First-principles data

Crystal & Space group & Case & Functional & Remark & Average volume per atom [Å3/atom] & experiment \\
\hline
Ge4SSe3 & Pm & -1% biaxial strain in the (001) plane & rev-vdW-DF2 & - & 23 & - \\
AlGaSbAs & #8 & - & PET-OMat-S (machine-learned potential) & - & 27 & - \\
CuCo2Te4 & Fd-3m & - & PBE & - & 22 & - \\
LaGaO3 & Imma & -0.75% biaxial strain in the (010) plane & PBEsol & - & 12 & unstrained LaGaO3 (Pnma): volume 11.74 Å³/atom (diffraction) \\
Hg5Se4Te & I-4m2 & +1.5% uniaxial strain along [100] & MACE-MPA-0 (machine-learned potential) & - & 32 & - \\
Ni$_{3}$SeO$_{6}$ & #146 & - & PBEsol & not the ground state & 10 & - \\
TiSi$_{2}$C$_{3}$ & #119 & - & PBE & - & 11 & - \\
Li$_{3}$FeB$_{3}$O$_{7}$ & #2 & - & PBE+U & - & 10 & - \\